How well do first-principles methods describe Zr3N4 (Pnma)?

### Band gap
| source | value | notes |
|---|---|---|
| G0W0 with spin-orbit coupling | 1.94 eV | calculated |
| DD-r²SCANH with spin-orbit coupling | 2.03 eV | calculated |
| Hartree-Fock+SOC | 8.59 eV | calculated |
| r²SCAN+rVV10 | 1.40 eV | calculated |
| LDA | 0.96 eV | calculated |
| r2SCAN | 1.41 eV | calculated |
| r²SCAN+SOC | 1.42 eV | calculated |
| r²SCAN+D4 | 1.42 eV | calculated |
| GAM | 1.12 eV | calculated |
| PBEsol | 1.01 eV | calculated |
| HSE06 with spin-orbit coupling | 1.97 eV | calculated |
| HSE06 | 1.98 eV | calculated |
| GW (G0W0@r²SCAN) | 1.93 eV | calculated |
| HSEsol+SOC | 1.95 eV | calculated |
| experiment | 1.8 eV | optical absorption |